Computed values

Crystal  Space group  Case  Method  Remark  Result  measured
Al3P2As  C2/m, No. 12  Immm-ordered  PBEsol  -  DOS near EF (about ±0.4 eV) 0.323 states/eV per atom  -
AgAuCu3In  P-3m1, No. 164  P-3m1 ordering, 100% unlike pairs  rev-vdW-DF2  -  DOS near EF (about ±0.4 eV) 0.299 states/eV per atom  -
TaNb2MoS8  Pmm2, No. 25  ε = +1% along [100], all other strain components zero  rev-vdW-DF2  -  DOS near EF (about ±0.4 eV) 0.597 states/eV per atom; strain-induced change in total energy 0.993 meV atom⁻¹; stress along the uniaxial loading direction (positive for tension) 1.829 GPa  -
Fe5GaAl2  P42/mmc, No. 131  -  PBEsol  -  DOS near EF (about ±0.4 eV) 1.052 states/eV per atom; spin polarization P close to the Fermi level -27.79 %; largest local spin magnetic moment μ_spin 2.170 Bohr magnetons; total-energy difference E − E(ordered I4/mmm) 0.802 meV atom⁻¹  -
La5Cd2Sn  I4/mcm, No. 140  ε_biax = -2.4% in the (001) plane  WC  -  DOS near EF (about ±0.4 eV) 1.429 states/eV per atom  -
Zr3Bi2Sb  Cmcm, No. 63  -1.5% strain applied along the [010] axis  r2SCAN  -  DOS near EF (about ±0.4 eV) 0.574 states/eV per atom; strain-induced change in total energy 2.911 meV atom⁻¹; stress along the uniaxial loading direction (positive for tension) -2.652 GPa  -
LaNi2Ge2  I4/mmm, No. 139  -  rVV10  -  DOS near EF (about ±0.4 eV) 0.865 states/eV per atom  -
CdI2-type FeBr2  -  parallel spins  rVV10+SOC  -  DOS near EF (about ±0.4 eV) 0.858 states/eV per atom; largest local spin magnetic moment μ_spin 3.462 Bohr magnetons; maximum absolute site-resolved orbital moment m_orb 0.117 Bohr magnetons  FeBr2 (P-3m1): ordered moment 3.9 μB (for Fe)
TaMo4Se10  P1  at 1.5 GPa  GFN1-xTB (tight binding)  -  DOS near EF (about ±0.4 eV) 0.604 states/eV per atom  -
SrLaAg2Si2  Pmma, No. 51  lattice fixed to that of SrLaZn2Si2  r2SCAN  -  DOS near EF (about ±0.4 eV) 0.388 states/eV per atom  -
AgIn8Bi2  C2/m  -3.6% biaxial strain in the (100) plane  EV93  -  DOS near EF (about ±0.4 eV) 0.465 states/eV per atom  -
ordered CoSi1.5Ge0.5  Pn-3m, No. 224  -  r2SCAN  -  DOS near EF (about ±0.4 eV) 0.317 states/eV per atom  -
SnSi4C  P3m1, No. 156  -  r²SCAN+rVV10  -  DOS near EF (about ±0.4 eV) 0.194 states/eV per atom  -
BaCaCu8As4  C2/m, No. 12  -  r2SCAN  -  DOS near EF (about ±0.4 eV) 0.346 states/eV per atom  -
HfRuGe  Pnma, No. 62  ε_biax = +1% in the (100) plane  PBEsol  -  DOS near EF (about ±0.4 eV) 0.445 states/eV per atom; strain-induced change in total energy 3.518 meV atom⁻¹; average of the two in-plane principal stresses (tension taken as positive) 3.513 GPa  -
GeSi4C2  R3m  -  rev-vdW-DF2  -  DOS near EF (about ±0.4 eV) 0.171 states/eV per atom  -
Sr4Cr2C  I41/amd, No. 141  -  PBEsol  not the ground state  DOS near EF (about ±0.4 eV) 0.893 states/eV per atom; spin polarization P close to the Fermi level 2.34 %; largest local spin magnetic moment μ_spin 4.069 Bohr magnetons  -
C20H20F6O4PS12  P-1, No. 2  at 3 GPa  HSE06+D3(BJ)  -  DOS near EF (about ±0.4 eV) 0.051 states/eV per atom  -
C6H12AgN2O8  P-1, No. 2  at 4 GPa  r²SCAN+SOC  doubtful: the average over energy may be far from the value at the Fermi level itself, and can even change the other way  DOS near EF (about ±0.4 eV) 0.097 states/eV per atom  -
LaRh6Ge4  P-6m2, No. 187  -  TPSS  -  DOS near EF (about ±0.4 eV) 0.414 states/eV per atom  -
Zr2MnIr2CuAl2  Fmm2  +2.25% biaxial strain in the (100) plane  optB88-vdW  -  DOS near EF (about ±0.4 eV) 0.519 states/eV per atom  -
SrFeRhAs2  F222, No. 22  F222-ordered  vdW-DF-cx  -  DOS near EF (about ±0.4 eV) 0.539 states/eV per atom  -
ZrRuSi  Pnma, No. 62  +2.4% strain applied along the [001] axis  HSE06  -  DOS near EF (about ±0.4 eV) 0.251 states/eV per atom  -
NbAl2Co  I4/mmm, No. 139  AFM, alternating (110) planes  PBEsol  -  DOS near EF (about ±0.4 eV) 0.973 states/eV per atom; largest local spin magnetic moment μ_spin 1.133 Bohr magnetons; ΔE vs. the FM-initialized calculation -39.19 meV per Co atom  -
NbSiC2  P3m1  -  r2SCAN  -  DOS near EF (about ±0.4 eV) 0.315 states/eV per atom  -
Nb10Ga7  P-31m, No. 162  -  r²SCAN+SOC  -  DOS near EF (about ±0.4 eV) 0.476 states/eV per atom  -
Fe2Rh8Zn2SnPb3  I4/mmm, No. 139  -  r2SCAN  -  DOS near EF (about ±0.4 eV) 0.489 states/eV per atom; spin polarization P close to the Fermi level -42.66 %; largest local spin magnetic moment μ_spin 3.418 Bohr magnetons  -
Mo3VTe8  Imm2, No. 44  -  MS0  -  DOS near EF (about ±0.4 eV) 0.357 states/eV per atom  -
WSe3  P-421m, No. 113  -  optB88-vdW  -  DOS near EF (about ±0.4 eV) 0.625 states/eV per atom  -
Cr4BC  P4/mbm, No. 127  -  HSE12s  -  DOS near EF (about ±0.4 eV) 0.489 states/eV per atom  -
Pb3Si13  R3m, No. 160  -  v2-sregTM  -  DOS near EF (about ±0.4 eV) 0.145 states/eV per atom  -
Si  Cmcm, No. 63  -  rev-vdW-DF2  doubtful  DOS near EF (about ±0.4 eV) 0.395 states/eV per atom  -